Simulation summary

monoclinic Ti₃SrO₇ [P2₁/m, #11], -1% uniaxial strain along [100] by r²SCAN => average volume per atom 12.2 Å3/atom
orthorhombic MgGeO₃ [Pbca, #61], -0.75% biaxial strain in the (001) plane by GGA-PBEsol (remark: without LO-TO splitting) => top zone-centre optical mode 895 cm⁻¹ [measured: unstrained MgGeO3 (Pbca): highest zone-centre phonon = 903 cm⁻¹ (powder, micro-Raman spectroscopy)]
hexagonal Li₂Ba₂SbBi [P6̄m2, #187], +1.5% shear strain between [0001] and [11-20] by GGA-PBEsol => reciprocal of the direction-averaged inverse hole effective mass 0.149 m₀, strain-induced change in total energy 0.596 meV per atom, τ_shear 0.403 GPa
CTe2 [P-3m1] by r2SCAN+rVV10 => density of states within about 0.2 eV of the Fermi energy 0.597 states/eV per atom, mean Fermi speed 7.059 10⁵ m/s, energy per atom referenced to the Pa3̄ structure 238.4 meV per atom
tetragonal Cs₂TeCl₂Br₄ [I4/mmm, #139] by LDA (remark: doubtful: it includes the strain energy of another functional's geometry) => heat of formation -1.41 eV per atom
TaCoSe5 [Cmcm] by rVV10 => bulk modulus B 45 GPa
tetragonal TiZr₄C₄ [I4/m, #87] by WC => density of states within about 0.2 eV of the Fermi energy 0.302 states/eV per atom
tetragonal Ag₂SrBaTe₂F₂ [P4mm, #99] by LDA => computed energy band gap 1.18 eV
tetragonal Ga₂Ir₃Fe [P4/mmm, #123] by SevenNet-0 (machine-learned potential) => average volume per atom 14.1 Å3/atom
M-TaYO₄ [C2/c, #15] by r²SCAN => average volume per atom 12.3 Å3/atom [measured: TaYO4 (P2/c): volume = 12.21 Å³/atom (diffraction)]
rhombohedral Ga₃AuZr₂ [R3̄m, #166] by r²SCAN => optical reflectance for 589 nm light 47.44 %, real part of the complex refractive index at 589 nm 3.214, imaginary refractive index (589 nm) 2.589, real part of the complex refractive index at 193 nm 1.358, imaginary refractive index (193 nm) 2.545
In2SnBr4 [C2/m] by PET-OMat-S (machine-learned potential) => frequency of the lowest Γ-point optical mode (negative values denote imaginary frequencies) 18.80 cm⁻¹
monoclinic Si₂SSe₃ [C2/m, #12], C2/m order with 50% unlike pairs by PET-MAD-S 1.6+D3(BJ) (machine-learned potential) => heat of formation -0.58 eV per atom
NbTaCo3Ir [R3m] by mBEEF (remark: doubtful: it includes the strain energy of another functional's geometry) => heat of formation -0.28 eV per atom
cubic Be₃MgSe₄ [P4̄3m, #215], -3% biaxial strain in the (001) plane by HSE => electron effective mass 0.40 m₀
monoclinic Bi₂Ag₂CsRb₃ [Pm, #6] by DSH => computed lowest direct bandgap 1.596 eV
cubic RuScNa₂O₆ [Fm3̄m, #225] by GGA-PBEsol => ρ 4.001 g/cm³, mean nearest-neighbour distance 2.062 Å, length of lattice vector a 7.819 Å, mean bond length between the Na site and its 12 nearest neighbours 2.766 Å
Sb₂S₃, atomically thin sheet, on the lattice of Sb2Se3 by HSE06@PBE => conduction band minimum below the vacuum level 4.30 eV
BaLi4P2 [Cmmm] by vdW-DF3-opt1 (remark: doubtful: it includes the strain energy of another functional's geometry) => heat of formation -0.70 eV per atom
LiY2RuO6 [C2/m], at 20 GPa by r²SCAN => highest spin magnetic moment among all atomic sites 1.999 μ_B
trigonal Al₅GaN₅Sb [P3m1, #156] by BEEF-vdW (remark: doubtful: it includes the strain energy of another functional's geometry) => heat of formation -1.05 eV per atom
monoclinic PtZrSSe₃ [Pm, #6] by LDA (remark: doubtful: it includes the strain energy of another functional's geometry) => heat of formation -0.85 eV per atom
C5FeO5 [C2/c], at 1.5 GPa by LAK => electron effective mass 3.24 m₀
tetragonal InCoMn [I4mm, #107] by r²SCAN => density of states within about 0.2 eV of the Fermi energy 0.243 states/eV per atom, mean Fermi speed 7.730 10⁵ m/s, spin polarization around the Fermi energy 36.02 %, highest spin magnetic moment among all atomic sites 3.716 μ_B, orbital moment m_orb of the most strongly magnetic element 0.015 μ_B